Calculated properties

GaAlO₃, freestanding sheet by HSE06 (remark: doubtful) => E_vac − E_VBM 9.70 eV
W2Mo2S3Te5 (space group Pm), +1.5% uniaxial strain along [100] by LDA => me* 0.65 mₑ
fcc Cd by r2SCAN => density of electronic states g(E) within roughly 0.2 eV on either side of the Fermi level 0.350 states/eV per atom, C11 80.13 GPa, C12 41.52 GPa, C44 -4.57 GPa
h-BN (space group P6₃/mmc), -2.25% biaxial strain parallel to (0001) by rev-vdW-DF2 => out-of-plane strain ε⊥ for the (0001) orientation -0.406 %
ordered Ge₀.₁₂₅Si₀.₈₇₅ (space group R3m) by PET-OMat-S (machine-learned potential) => formation energy 0.01 eV atom⁻¹
Ge₃HfO₈ (space group P2/m) by GW (G0W0 from PBE) => theoretical band-gap energy 3.44 eV
Co₄Pt₃Pd (space group Pmmm), under 12 GPa pressure by PBEsol => average volume per atom 12.3 Å^3/atom
W2MoReS8 (space group Pmm2) by r2SCAN+rVV10 => formation energy -0.86 eV atom⁻¹
ZrPI, freestanding sheet, biaxial in-plane strain ε = +1% by PET-MAD-S 1.6 (machine-learned potential) (remark: without LO-TO splitting) => highest Γ-point phonon frequency 301 cm^-1
SrBiO₂I (space group Cmcm) by r2SCAN => me* 0.56 mₑ
CoPO₄ (space group P3₁21) by LDA => theoretical band-gap energy 0.00 eV
IrCu2Al (space group R3m) by PET-OMat-S (machine-learned potential) => average volume per atom 13.1 Å^3/atom
MnP-type FeP (space group Pnma) by rSCAN (remark: doubtful) => density of electronic states g(E) within roughly 0.2 eV on either side of the Fermi level 0.083 states/eV per atom
HfSi₃C₄ (space group P3m1) by GFN1-xTB (tight binding) => lowest zone-center optical phonon frequency (negative if imaginary) 64.03 cm^-1
Ga₂B₃N₃P₂ (space group Cm) by GLLB-SC => me* 0.44 mₑ
Si, sheet by RPBE => workfunction 4.44 eV
Ge by PBE => average volume per atom 24.0 Å^3/atom; vs expt.: volume 22.64 Å³/atom (298 K, diffraction)
Rb2S3 (space group Cmc21), on the lattice of K2S3 by PBEsol => theoretical band-gap energy 1.21 eV
InPS₃ (space group Immm) by GW (G0W0 from PBEsol) => theoretical minimum direct band gap 2.818 eV
GeO₂ (space group Pccn) by r2SCAN => hole effective mass mh* harmonically averaged over directions 2.810 mₑ
BaMnIrAs₂ (space group I4̄m2) by PBE => density of electronic states g(E) within roughly 0.2 eV on either side of the Fermi level 0.522 states/eV per atom, spin polarization near the Fermi level 5.84 %, maximum atom-resolved spin moment 2.652 μ_B
ordered Ge₀.₈Si₀.₂ (space group Imma), -0.75% biaxial strain parallel to (010) by PBE (remark: doubtful: it includes the strain energy of another functional's geometry) => strain energy Es 6.091 meV/atom
AlB₂N₂As (space group Cm) by rVV10 => average volume per atom 14.5 Å^3/atom
MgBe₃O₄ (space group P3m1) by HSE06@PBE => theoretical band-gap energy 6.44 eV